MACE-MPA-0 (machine-learned potential) predicts that SrSnTi2Se6 [P4/mmm, #123] has a volume per atom of 25 A^3/atom.
PBE predicts that NbP [I41md, #109] (biaxial ε_∥ = +2.25%, (001) plane) has a volume per atom of 16 A^3/atom.
PET-MAD-S 1.6+D3(BJ) (machine-learned potential) gives berlinite AlPO4 [P3121] (+2% biaxial strain in the (0001) plane) a volume per atom of 13 A^3/atom. Measurements on unstrained AlPO4 (P3121) find a volume of 12.89 Å³/atom (diffraction).
PET-OMAD-S (machine-learned potential) gives InGa2P3 [Imm2, #44] (pressure: 4 GPa) a volume per atom of 21 A^3/atom.
PBE+U gives ScCoNiO4 [Pmc21, #26] a volume per atom of 11 A^3/atom.
rev-vdW-DF2 gives ReCl6 [R-3] a volume per atom of 24 A^3/atom.
LDA predicts that rutile SnO2 [P42/mnm] (-1% biaxial strain in the (110) plane) has a volume per atom of 12 A^3/atom. When unstrained SnO2 (P42/mnm) is measured, the volume is 11.92 Å³/atom (diffraction).
PBE gives CoAl3 [Pm-3m, #221] (under uniaxial strain of -1.5% in the [111] direction) a volume per atom of 14 A^3/atom.
PBE predicts that Sn2PbSi [Pmm2] has a volume per atom of 34 A^3/atom.
PBEsol predicts that ZnWO4 [P2/c] (+0.75% uniaxial strain along [100]) has a volume per atom of 11 A^3/atom. Experiment gives unstrained ZnWO4 (P2/c) a volume of 11.07 Å³/atom (293 K, diffraction).
GFN1-xTB (tight binding) predicts that ordered WS1.75Se0.25 [P3m1, #156] (pressure: 0.5 GPa) has a volume per atom of 17 A^3/atom.
Stillinger-Weber (force field) predicts that Cd2Hg2ZnTe5 [R3m, #160] has a volume per atom of 33 A^3/atom.
PBEsol gives ilmenite-type NaNbO3 [R-3] a volume per atom of 13 A^3/atom. Measurements on it find a volume of 12.83 Å³/atom (diffraction).
PBE predicts that TlSbO3 [R-3, #148] has a volume per atom of 20 A^3/atom. Experimentally, TlSbO3 (P6322) has a volume of 17.40 Å³/atom (diffraction).
PBE gives CaF2 [P42/mnm, #136] (biaxial ε_∥ = +2.4%, (001) plane) a volume per atom of 17 A^3/atom. When unstrained CaF2 (Fm-3m) is measured, the volume is 13.59 Å³/atom (diffraction).
PET-OMat-S (machine-learned potential) predicts that K2CuGaF6 [Fm-3m, #225] (pressure: 3 GPa) has a volume per atom of 14 A^3/atom.
PBEsol predicts that Ba2NiMoSe6 [Fm-3m, #225] has a volume per atom of 24 A^3/atom.
PET-MAD-S 1.6+D3(BJ) (machine-learned potential) predicts that Na4SnO4 [P-1, #2] (under uniaxial strain of +1% in the [001] direction) has a volume per atom of 15 A^3/atom. As measured, unstrained Na4SnO4 (P-1) has a volume of 15.05 Å³/atom (293 K, diffraction).
r2SCAN predicts that ordered Mo0.75W0.25Si2 [Immm, #71] (biaxial ε_∥ = +0.5%, (010) plane) has a volume per atom of 14 A^3/atom.
PET-OMat-S (machine-learned potential) gives TaWSi2C4 [P3m1, #156] (biaxial ε_∥ = -1.6%, (0001) plane) a volume per atom of 12 A^3/atom.
optB88-vdW predicts that Mg [Fm-3m, #225] has a volume per atom of 23 A^3/atom. Experiment gives Mg (P63/mmc) a volume of 23.79 Å³/atom (diffraction).
r2SCAN predicts that GaAlP2 [P3m1] (at 4 GPa) has a volume per atom of 20 A^3/atom.
PET-OMat-S (machine-learned potential) gives CuGaSn [I4mm] a volume per atom of 19 A^3/atom.
MACE-MPA-0 (machine-learned potential) gives BiRuO3 [R3c, #161] (biaxial ε_∥ = +0.5%, (0001) plane) a volume per atom of 13 A^3/atom.
PW91 predicts that RuNiAl2 [I4/mmm, #139] has a volume per atom of 13 A^3/atom.
PBE predicts that BaAl2PbO6 [P4/mmm, #123] has a volume per atom of 12 A^3/atom.
PBEsol gives LaZn [Pm-3m, #221] a volume per atom of 25 A^3/atom. When LaZn (Pm-3m) is measured, the volume is 26.37 Å³/atom (diffraction).
MACE-MPA-0 (machine-learned potential) predicts that pyrite-type RuSe2 has a volume per atom of 18 A^3/atom. When it is measured, the volume is 17.41 Å³/atom (diffraction).
PET-OMat-S (machine-learned potential) gives Zr2Si4CGe5 [P3m1, #156] a volume per atom of 19 A^3/atom.
bond-order (force field) gives ordered CdSe0.25Te0.75 [P3m1, #156] (biaxial ε_∥ = -1%, (0001) plane) a volume per atom of 32 A^3/atom.
PBEsol gives GdRu2Pb2 [I4/mmm, #139] a volume per atom of 22 A^3/atom.
PET-OMat-S (machine-learned potential) gives Na2S3 [Cmc21, #36] a volume per atom of 22 A^3/atom.